Within PBE+D3(BJ), a 2D form of InGa5Se6 (Cm) (layer count 2) (remark: doubtful) is found to have an ionization energy of 5.5 eV.
L12 trititanium aluminide (Pm-3m) was studied in DFT (PBE), where its volume equals 17 Å³ per atom. When Ti3Al (P63/mmc) is measured, the volume is 16.72 Å³/atom (300 K, diffraction).
Within DFT (PBE), TaMoN2 (P6_3/mmc) is found to have a formation energy of -0.8 eV per atom.
A 2D form of ZrTiSn2S4Se4 was studied in HSE06 hybrid DFT (remark: doubtful), where its ionization energy equals 6.3 eV.
Within r2SCAN meta-GGA, the (001) face of NiAl5 (P2/m) (film thickness 19.7 Å) (remark: doubtful: the cells may differ in a second way, such as a distortion that only some of them made, so their differences needn't come from the stated change) is found to have a density of states within about 0.2 eV of the Fermi level of 0.375 states/eV per atom.
Within PET-OMat-S+D3(BJ) (machine-learned potential), rock-salt yttrium nitride (Fm-3m) is found to have a volume of 14 Å³ per atom. In the lab, it shows a volume of 14.50 Å³/atom (diffraction).
Within DFT (PBE), the (010) face of RhIrO4 (Cmmm) (film thickness 6.4 Å) is found to have a mean distance to the nearest neighbour of 1.969 Å, a distance between the film's outermost nuclei of 5.812 Å and a shortest distance between two atoms of 1.966 Å.
Within PBE+D3(BJ), the (11-20) face of Ag2ClBr (R-3m) (film thickness 5.9 Å) is found to have a surface energy of 0.6 J/m².
Within rVV10, a 2D form of Sn2PtS3Se3 (Cm) (number of layers: 1) is found to have a mean distance to the nearest neighbour of 2.567 Å, a height between the outermost atoms of 3.280 Å, a lattice constant a of 3.761 Å and a lattice constant b of 19.45 Å.
The (110) surface of PdFe3 (Fm-3m) (4.1 Å film) was studied in DFT (PBE) (remark: doubtful: it includes the strain energy of another functional's geometry), where its surface energy equals 2.0 J/m².
The (100) face of SrRu2As2 (I4/mmm) (film thickness 4.2 Å) was studied in r2SCAN+SOC, where its work function equals 4.4 eV.
sinoite (disilicon dinitride oxide) was studied in HSE06@PBE, where its calculated band gap equals 6.6 eV.
Within DFT (PBEsol), GaAl2InO6 (R3) is found to have an elastic Debye temperature of 656.7 K.
Within PBE+D3, NaInSi2O6 pyroxene (remark: doubtful: it includes the strain energy of another functional's geometry) is found to have a formation energy of -2.5 eV per atom.
MoAl5 (R-3c) was studied in rev-vdW-DF2, where its density of states within about 0.4 eV of the Fermi level equals 0.252 states/eV per atom.
Within DFT (PBE), the (110) surface of Li2GaPTe (P4/mmm) (10.2 Å film) is found to have a surface energy of 0.2 J/m².
The (001) face of rock-salt vanadium carbide (film thickness 16.5 Å) was studied in DFT (PBEsol), where its density of states within about 0.2 eV of the Fermi level equals 0.558 states/eV per atom.
The (010) face of NbAs2 (niobium diarsenide) (C2/m) (film thickness 6.8 Å) was studied in DFT (PBE), where its work function equals 4.5 eV.
Within DFT (PBEsol), a neutral vacancy on the Sn sublattice (V_Sn) in SnSi2O6 (C2) (36-atom supercell, referenced to the pure elements) is found to have a formation energy of 12.1 eV.
Within DFT (PBE), a sheet of Pb2Ge6S3Se5 is found to have an electron effective mass of 0.33 electron masses.
Within DFT (PBEsol), the (101) face of BaSrCl4 (P4/mmm) (film thickness 12.3 Å) is found to have a mean distance to the nearest neighbour of 3.023 Å, a distance between the film's outermost nuclei of 10.38 Å and a shortest distance between two atoms of 2.979 Å.
CsRbTeBr6 (F-43m) was studied in DFT (PBE), where its electron effective mass equals 0.48 electron masses.
The (11-20) surface of InGaPSb (P3m1) (8.4 Å film) was studied in SevenNet-0 (machine-learned potential), where its surface energy equals 0.2 J/m².
Hf2TiVO8 (P-1) was studied in DFT (PBEsol), where its largest spin moment on one atom equals 0.742 μB and its energy of mixing from Ti3VO8 and Hf3VO8 in the C2/m structure equals 4.923 meV/atom.